Fe$_3$CoPd$_2$Ni$_6$ (P4mm)
functional: r²SCAN
theoretical E$_{gap}$: 0.00 eV

Ge (Pm$\bar{3}$n)
functional: r²SCAN
atomic volume: 19.2 Å^3/atom
experiment: Ge (Fd-3m): volume 22.64 Å³/atom (298 K, diffraction)

In3Al2Ga2Sb2As5 (Cm)
functional: GGA-PBEsol
atomic volume: 26.6 Å^3/atom

Zr$_5$WZn$_2$ (I4/mmm), -3% biaxial strain in the (110) plane
functional: HSE
DOS within ~0.2 eV of E$_F$: 0.830 states/eV per atom

C$_2$H$_{12}$F$_6$N$_2$Si (C2/c), at 3 GPa
functional: r2SCAN+D3(BJ)
mass density: 1.989 g/cm3
nearest-neighbor distance averaged over all atoms: 1.246 angstrom
minimum distance from Si to its nearest neighbors: 1.661 angstrom
longest Si–neighbour distance in the first coordination sphere: 1.719 angstrom
(V − V$_0$)/V$_0$: -16.30 %

Nb$_2$MoWPt$_2$Al$_{10}$ (Fmm2), at 2.5 GPa
functional: r²SCAN
atomic volume: 15.0 Å^3/atom

Li$_2$ReBr$_6$ (P$\bar{3}$1m)
functional: r²SCAN
remark: not the ground state
theoretical E$_{gap}$: 1.58 eV

tetragonal CsO$_2$ (I4/mmm), -1.2% biaxial strain in the (001) plane
functional: optB88-vdW
average electron speed at the Fermi level: 0.975 10⁵ m/s
strain energy per atom: 1.577 meV atom⁻¹
average in-plane stress (σ$_{xx}$ + σ$_{yy}$)/2 (tensile > 0): -0.944 GPa

Ba4MnCuSi6 (Fmm2)
functional: r²SCAN
remark: not the ground state
ΔE$_f$: -0.45 eV/atom

Ta$_2$Nb$_2$VC$_5$ (R3m), +1.5% biaxial strain in the (0001) plane
functional: vdW-DF-C09
DOS within ~0.2 eV of E$_F$: 0.379 states/eV per atom

CaPb$_2$Te$_3$ (Immm)
functional: BLYP
electron effective mass: 0.17 m_0

ZrTi$_2$VC$_4$ (C2/m), -3.6% biaxial strain in the (001) plane
functional: LDA
strain energy per atom: 54.20 meV atom⁻¹
average in-plane stress (σ$_{xx}$ + σ$_{yy}$)/2 (tensile > 0): -24.99 GPa

CaOsCoC$_2$ (I$\bar{4}$m2)
functional: HSE
bulk modulus B: 138 GPa

C$_{14}$H$_4$Br$_{10}$ (P$\bar{1}$), at 3 GPa
functional: PET-OMat-S+D3(BJ) (machine-learned potential)
atomic volume: 15.0 Å^3/atom
experiment: C14H4Br10 (P-1) at ambient pressure: volume 17.65 Å³/atom (273 K, diffraction)

K$_2$TaAlO$_6$ (Fm$\bar{3}$m), -1.5% uniaxial strain along [001]
functional: HSE
atomic volume: 11.8 Å^3/atom

LaAg2GeSb (P4/nmm)
functional: LDA
theoretical E$_{gap}$: 0.00 eV

NbRu$_3$O$_8$ (C2/m), at 5 GPa
functional: r²SCAN
DOS within ~0.4 eV of E$_F$: 0.648 states/eV per atom

HfNbS$_4$ (P$\bar{3}$m1)
functional: PET-OMat-S (machine-learned potential)
remark: doubtful: it includes the strain energy of another functional's geometry
ΔE$_f$: -1.25 eV/atom

CuZnS$_2$O$_8$ (C2/m), +2.25% biaxial strain in the (001) plane
functional: r²SCAN
magnetic moment: 0.08 μB/atom

Cr$_3$NbHf$_2$N$_6$ (P3m1)
functional: HSE
DOS within ~0.4 eV of E$_F$: 0.173 states/eV per atom
spin polarization near E$_F$: -32.14 %
largest local magnetic moment (spin contribution): 2.688 μB

Gd2CN2O2 (P-3m1), -0.75% biaxial strain in the (0001) plane
functional: PBEsol+U
largest local magnetic moment (spin contribution): 6.848 μB

Ir$_8$Fe (I4/mmm)
functional: GGA-PBEsol
transverse wave speed c$_T$ in a polycrystalline solid: 3.255 km/s
Θ$_D$ (elastic): 448.6 K

Fe$_3$Pd$_2$Ni (Imma)
functional: GGA-PBEsol
polycrystalline longitudinal sound velocity: 5.742 km/s
transverse wave speed c$_T$ in a polycrystalline solid: 3.045 km/s
Θ$_D$ (elastic): 437.4 K

C4H8N10O8 (P-1), +1.6% biaxial strain in the (010) plane
functional: r2SCAN+D3(BJ)
atomic volume: 9.6 Å^3/atom
experiment: unstrained C4H8N10O8 (P-1): volume 9.79 Å³/atom (296 K, diffraction)